## Pd5Pt3Se8 in No. 1
PET-OMat-S (machine-learned potential) results
energy of formation: -0.32 eV/atom

## W3MoSe7Te in Cm, neutral Se vacancy (site 5 of 7), 24-atom cell, from the pure elements
r2SCAN+rVV10 results
remark: doubtful: it includes the strain energy of another functional's geometry
defect formation energy: 3.72 eV

## HfZrGe2O8 in No. 82
MACE-MPA-0 (machine-learned potential) results
volume: 10.7 Å³/atom

## MnFe6 in No. 12
r²SCAN results
remark: doubtful: it includes the strain energy of another functional's geometry
energy of formation: 0.12 eV/atom

## Ga2AlSbAs2(1 0 0) surface in No. 44, 8.3 Å film
RPBE results
ionization energy: 4.56 eV

## Pb4TeSSe2 in No. 139
r²SCAN results
volume: 30.3 Å³/atom

## ordered PbSe0.5S0.5, sheet
GGA-PBE results
computed band gap: 1.43 eV

## ZnWO4 in C2/c
rVV10 results
volume: 12.4 Å³/atom
observed: ZnWO4 (P2/c): volume 11.03 Å³/atom (diffraction)

## CoNi3B2(1 1 0) surface in No. 42, 3.6 Å film
GGA-PBE results
net moment: 0.26 μB/atom

## Sn3Ge2Si in No. 156, nitrogen substitutional on silicon (N_Si), 1 in 4
PET-OMat-S (machine-learned potential) results
substitution energy: 1.37 eV

## Cd3BeS3Se in No. 160, arsenic substitutional on selenium (As_Se), 1 in 4
GGA-PBEsol results
computed widest gap near the Fermi level: 1.020 eV
computed gap between filled and empty levels: 0.000 eV

## Na2LiN3O6 in No. 8, neutral oxygen vacancy (V_O) (site 1 of 2), 24-atom cell
GGA-PBEsol results
mean outward shift of the defect site's first shell of neighbours: -0.343 Å
largest shift of a host atom: 0.429 Å

## W2MoS8O in Cmmm
GGA-PBEsol results
density of states within about 0.4 eV of the Fermi level: 0.532 states/eV per atom

## Ga3NAs2 in P3m1, (11-20) surface, 5.6 Å film
GGA-PBE results
ionization energy: 4.88 eV

## barium disilicide(11-20) surface in No. 191, 4.1 Å film
PBE+D3 results
remark: doubtful: it includes the strain energy of another functional's geometry
surface energy: 0.63 J/m2

## ordered Ga0.6Al0.4P(0 1 0) surface in No. 8, 3.8 Å film
HSE06@PBE results
ionization energy: 6.23 eV